DFT results

CBr₂Se₄ (Pna2₁), 1 GPa | r²SCAN+D3(BJ) (remark: without LO-TO splitting) | ω_max(Γ) 902 1/cm
Mg₃Hg₅S₈ (R3m), 3 GPa | r2SCAN meta-GGA | orientationally averaged effective hole mass (harmonic average) 0.317 m₀
CsCrSO₆ (P312), at the lattice parameters of CsMoSO₆ | mBEEF | magnetization M 0.1 μB per atom
CsBaI3 (Cmcm) | r2SCAN meta-GGA | volume 53 Å3/atom
Pt2Re2Se5Te3 (P3m1) | GAM | DOS within ~0.4 eV of EF 0.643 states/eV per atom | DOS spin polarization near EF 8.63 %
GdSH (P4/nmm), at 4 GPa | WC | magnetization M 2.3 μB per atom
GaSiTe3 (C2/m) | r2SCAN meta-GGA | calculated Eg 0.4 eV
BaAg4Se3 (Cmcm) | HSE06 hybrid DFT | calculated direct band gap 0.838 eV
Mn₄FeRu₃Ni₄Al₄ (P-43m) | r2SCAN meta-GGA | D_calc 7.705 g/cc | average nearest-neighbor distance 2.503 angstrom | a-axis lattice constant 5.834 angstrom | mean bond length between the Al site and its 14 nearest neighbours 2.694 angstrom
Rh₃Ni₃Ru₂Al₈ (P4/mmm), +1% (001) biaxial strain, out-of-plane dimension fixed | HSE06 hybrid DFT | calculated Eg 0.0 eV
ScLiAlSn (Pmmm) | DFT (PBEsol) | aggregate shear-wave velocity VS 3.472 km s⁻¹ | ΘD (elastic) 429.9 K
TaNiGa2 (P4/mmm) | r2SCAN meta-GGA | formation energy -0.3 eV atom⁻¹
Ta₂MoCrN₄ (P-6m2) | SevenNet-l3i5 (machine-learned potential) (remark: without LO-TO splitting) | ω_max(Γ) 641 1/cm
Mn2S3 (R-3c), -1% biaxial strain in the (0001) plane | DFT (PBEsol) | magnetization M 0.0 μB per atom
V₄Zn₄Co (I4/mmm) | r2SCAN meta-GGA | D_calc 7.356 g/cc | average nearest-neighbor distance 2.509 angstrom | a-axis lattice constant 8.746 angstrom | c lattice constant 3.094 angstrom | mean bond length between the Zn site and its 12 nearest neighbours 2.709 angstrom
C₅H₄F₂OS₂ (C2/c), +1% (100) biaxial strain | HSE06+D3 | calculated Eg 4.5 eV
Pb4S3Te (C2/m), +1.5% uniaxial strain along [100] | MS-PBEl | calculated direct band gap 0.688 eV
trirutile zinc tantalate | MACE-MPA-0 (machine-learned potential) | G_Hill 83.46 GPa | Young's modulus E in the Hill approximation 217.1 GPa | elastic stiffness c11 234.6 GPa | elastic stiffness c12 142.1 GPa | elastic stiffness c13 133.9 GPa | elastic stiffness c33 375.1 GPa
C₈H₆N₂O₂Se₄ (P-1) | r²SCAN+D3(BJ) | orientationally averaged effective hole mass (harmonic average) 0.511 m₀
Bi₂WO₆ (BWO) (Aea2) | PET-OMat-S (machine-learned potential) | volume 14 Å3/atom; vs experimental value: Bi2WO6 (Pca21): volume = 13.55 Å³/atom (diffraction)
Hf2PtNiGe2 (R3m), on the lattice of Ti2PtNiGe2 | DFT (PBEsol) | conduction-band effective mass 1.17 m₀
CsK₂Cl₃ (P-3m1) | evGW@r²SCAN | calculated Eg 9.0 eV
NaLuTe₂ (P3m1), P3m1 ordering, 25% unlike pairs | DFT (PBEsol) | volume 29 Å3/atom
CuCo₂Ni (I-4m2) | r2SCAN meta-GGA | volume 11 Å3/atom